Q: What does HSE06 hybrid DFT give for Ba2CuNiO4 (C2/m) (-1% biaxial strain in the (001) plane)?
A: The largest local spin magnetic moment μ_spin is 0.651 μ_B, the strain-induced change in total energy is 1.977 meV/atom and the average of the two in-plane principal stresses (tension taken as positive) is -2.023 GPa.

Q: What does DFT-LDA give for Hf4MoPd (P4/mmm) (on the lattice of Ti4MoPd)?
A: The calculated VBM–CBM gap is 0.0 eV.

Q: What does DFT-LDA give for InN (F-43m)?
A: The volume per atom is 15 Å³ per atom.
In experiments on InN (P63mc), the volume is 15.39 Å³/atom (diffraction).

Q: What does GW (G0W0 from r2SCAN) give for ZrTi2Ni3Si3 (P3m1) (+3% biaxial strain in the (0001) plane, other dimensions held)?
A: The calculated direct band gap is 1.455 eV.